Simulation summary

IrSbTe in P21/c by PET-MAD-S 1.6 (machine-learned potential) -> energy of formation -0.48 eV/atom
Pd2PtGa2 in C2 by HSE06 -> calculated band gap 0.00 eV
BaCo2Sn2 in I4/mmm by r2SCAN -> density of states within about 0.2 eV of the Fermi level 0.737 states/eV per atom, spin polarisation near the Fermi level -18.46 %, largest spin moment on one atom 0.850 μB
tetragonal TaW7 in I4/mmm by rev-vdW-DF2 (remark: doubtful: it includes the strain energy of another functional's geometry) -> energy of formation -0.05 eV/atom
trigonal ScGaAl2O6 in P-3m1, under uniaxial strain of +3% in the [0001] direction, other dimensions fixed by PET-OMat-S (machine-learned potential) -> energy relative to the unstrained cell 8.802 meV/atom, uniaxial stress, positive in tension 8.806 GPa
orthorhombic Ti3WAlCo in Amm2 by PBEsol+DMFT -> largest lasting moment of a d shell in the paramagnet 0.615 μB, largest instantaneous moment of a d shell 1.625 μB, mass enhancement of the quasiparticles 1.478
tetragonal ZnCu2Ag in P4/mmm by PBEsol -> density of states within about 0.2 eV of the Fermi level 0.292 states/eV per atom, mean Fermi velocity 10.12 10⁵ m/s, shear modulus (Hill average) 42.84 GPa, Young's modulus (Hill average) 116.5 GPa, elastic constant C11 168.7 GPa, elastic constant C12 116.9 GPa
Sr2Ti2P2OF2 in I4/mmm by SevenNet-l3i5 (machine-learned potential) (remark: without LO-TO splitting) -> top optical phonon 432 cm-1
monoclinic HfTa2W8 in C2/m, [001] axis strained uniaxially by +0.75% by PET-OMat-S (machine-learned potential) -> energy relative to the unstrained cell 0.764 meV/atom, uniaxial stress, positive in tension 1.884 GPa
monoclinic In2GaAlO6 in Cm by SevenNet-0 (machine-learned potential) -> energy of formation -1.91 eV/atom
rhombohedral In3GaSe3S in R3m, under +3.6% shear between [11-20] and [0001] by r2SCAN+D3(BJ) -> calculated band gap 0.90 eV
tetragonal UAu2Si2 in P4/nmm by rVV10 (remark: not the ground state) -> density of states within about 0.2 eV of the Fermi level 1.148 states/eV per atom, spin polarisation near the Fermi level 72.15 %, largest spin moment on one atom 2.325 μB; vs lab value: UAu2Si2 (tetragonal ThCr2Si2 type, I4/mmm): ordered moment = 0.9 μB (single crystal, for U, 2 K, single-crystal neutron diffraction with bulk magnetization)